DFT results

Formula & Space group & System & Method & Remark & Calculated band gap [eV] & experiment \\
\hline
Cs$_2$MgTe$_2$ & Ibam & - & HSE06 & - & 3.12 & - \\
ordered Hf$_{0.25}$Zr$_{0.75}$O$_2$ & P1 & - & HSE06 & - & 5.28 & - \\
Al$_2$Mo$_3$O$_{12}$ & Pbcn & - & HSE06 & - & 5.29 & - \\
Ca$_2$TiO$_4$ & Pbam & - & HSE06 & - & 4.34 & - \\
RbIn3O5 & Pnma & - & HSE06 & - & 3.05 & - \\
LuBi$_3$Nb$_{12}$O$_{36}$ & Cm & - & r²SCANh & - & 3.45 & - \\
Cu$_3$ZrSe$_3$ & R$\bar{3}$ & - & HSE06 & - & 0.29 & - \\
kesterite ZnCu$_2$GeS$_4$ & I$\bar{4}$, No. 82 & - & DD-r²SCANH with spin-orbit coupling & - & 1.84 & optical gap = 1.85 eV (kesterite, powder, 298 K, direct-transition Tauc plot, synthesized with 5% sulfur excess, diffuse reflectance) \\
orthoferrite TmFeO$_3$ & - & - & HSE06 & 4f levels left out & 3.67 & - \\
ZnBe$_4$Te$_5$ & I$\bar{4}$ & - & HSE06 & - & 2.75 & - \\
Zn2TeSe & P-4m2 & - & G0W0 with spin-orbit coupling & - & 2.06 & ZnSe0.5Te0.5 (alloy, F-43m): band gap = 2.12 eV \\
CuRuO$_4$ & Cmmm & - & r2SCAN & - & 0.00 & - \\
HgIn2Se3 & C2/m & - & G0W0 with spin-orbit coupling & - & 2.13 & - \\
orthorhombic AgInS$_2$ & - & - & DD-r²SCANH with spin-orbit coupling & - & 1.91 & band gap = 2.01 eV (10 K, photoluminescence) \\
Bi$_8$NbSb$_7$O$_{32}$ & P$\bar{1}$ & - & G0W0 with spin-orbit coupling & - & 4.27 & - \\
Ca$_7$MgF$_{16}$ & F$\bar{4}$3m & spin-unpolarized & PBE0 & - & 10.02 & - \\
Hf$_{14}$ZrTaO$_{32}$ & P1 & - & HSE06 & - & 1.49 & - \\
BaV$_8$O$_{16}$ & P$\bar{1}$ & - & HSE06 & - & 1.80 & - \\
Pb$_{16}$O$_{15}$Te & Cm & - & HSE06+D3 & - & 2.23 & - \\
sulvanite Cu3NbSe4 & P-43m & - & r²SCAN+rVV10 & - & 1.51 & band gap = 2.14 eV (powder, optical absorption) \\
AgZn$_2$InTe$_4$ & I$\bar{4}$ & - & an optimally tuned hybrid with spin-orbit coupling & - & 1.35 & - \\
Ba$_5$Tl$_2$I$_2$ & Cmce & - & HSE06 & - & 0.17 & - \\
AlGeTe$_3$ & R$\bar{3}$ & - & HSE06 & - & 1.79 & - \\
HgGeSe & P2$_1$/m & - & HSE06 & - & 0.00 & - \\
Sr$_2$ZnAsP & Pmmn & - & HSE06 & - & 0.78 & - \\
ordered ZnTe$_{0.75}$Se$_{0.25}$ & Pmm2 & - & HSE06 & - & 2.05 & - \\
La$_2$CdO$_4$ & C2/m & - & HSE06 & - & 3.77 & - \\
ZnIn$_2$SnO$_6$ & Ibca & - & an optimally tuned hybrid with spin-orbit coupling & - & 3.22 & - \\
Sc$_{15}$InW$_{16}$N$_{48}$ & R3 & - & r²SCANh & - & 2.46 & - \\
Dy$_2$MgSnO$_6$ & P2$_1$/c & - & r2SCAN & 4f levels left out & 4.91 & - \\
Ga$_2$AlAsTe$_3$ & Cm & - & r2SCAN & - & 0.40 & - \\
Pr$_2$WC$_2$ & P4$_2$/mnm & - & r2SCAN & 4f levels left out & 0.00 & - \\